{"compound": "Ge4Bi3SbTe10", "space_group": "Pm", "method": "PBE0", "remark": "doubtful", "calculated VBM–CBM gap [eV]": 1.35}
{"compound": "altaite (PbTe)", "method": "DFT-LDA", "calculated VBM–CBM gap [eV]": 0.69, "lab value": "band gap 0.31 eV (rock salt, 300 K)"}
{"compound": "monoclinic ZrO2", "space_group": "P2_1/c", "method": "PBE0@PBE", "calculated VBM–CBM gap [eV]": 6.34, "lab value": "band gap 5.5 eV"}
{"compound": "MoAsF", "space_group": "R3m", "system": "2D slab, 2-layer-thick film", "method": "DFT (PBE)", "calculated VBM–CBM gap [eV]": 0.76}
{"compound": "MoReS3Se", "space_group": "Pm", "system": "2D slab, 2-layer-thick film", "method": "r2SCAN+D3(BJ)", "calculated VBM–CBM gap [eV]": 0.00}
{"compound": "ordered InP0.5Sb0.5", "space_group": "R3m", "system": "(11-20) face, d_slab = 8.8 Å", "method": "DFT (PBE)", "calculated VBM–CBM gap [eV]": 0.95}
{"compound": "Sb2S3", "space_group": "Pnma", "system": "2D slab, 2-layer-thick film", "method": "DFT-LDA", "calculated VBM–CBM gap [eV]": 1.01, "lab value": "bulk Sb2S3 (stibnite, orthorhombic, Pnma): band gap 1.71 eV (powder, UV-vis reflectance)"}
{"compound": "BeZnSTe", "space_group": "R3m", "method": "HSE06@PBE", "calculated VBM–CBM gap [eV]": 1.70}
{"compound": "zinc-blende GaN", "space_group": "F-43m", "method": "GW (G0W0@PBE)", "calculated VBM–CBM gap [eV]": 2.54, "lab value": "band gap 3.23 eV (zincblende, 298 K)"}
{"compound": "GaAlAs2", "space_group": "P3m1", "system": "(11-20) surface, 4.0 Å film", "method": "HSE06@PBE", "calculated VBM–CBM gap [eV]": 2.60}
{"compound": "anti-Ruddlesden-Popper Ca4P2O", "system": "(100) face, d_slab = 9.0 Å", "method": "r2SCAN+rVV10", "calculated VBM–CBM gap [eV]": 1.02}
{"compound": "AgCoO2", "space_group": "R-3m", "method": "r2SCAN0", "calculated VBM–CBM gap [eV]": 3.83}
{"compound": "GeSb2Te4", "space_group": "R3m", "system": "2D slab, 2-layer-thick film", "method": "hybrid DFT (HSE06)", "remark": "doubtful: the gap is so narrow that the bands may be crossed or inverted", "calculated VBM–CBM gap [eV]": 0.10}
{"compound": "ordered Mg0.5Cd0.5S", "space_group": "P4/mmm", "system": "(110) face, d_slab = 8.0 Å", "method": "DFT (PBE)", "remark": "doubtful: the gap is so narrow that the bands may be crossed or inverted", "calculated VBM–CBM gap [eV]": 0.12}
{"compound": "BaSrTi2O6", "space_group": "P4/mmm", "method": "BLYP", "calculated VBM–CBM gap [eV]": 1.77, "lab value": "Ba0.5Sr0.5TiO3 (alloy, Pm-3m): optical gap 3.2 eV (film, spin-coated at 8000 rpm on Si, annealed at 850 C, Tauc plot from reflectance)"}
{"compound": "RbKS3", "space_group": "Cmc2_1", "method": "SCAN", "calculated VBM–CBM gap [eV]": 1.71}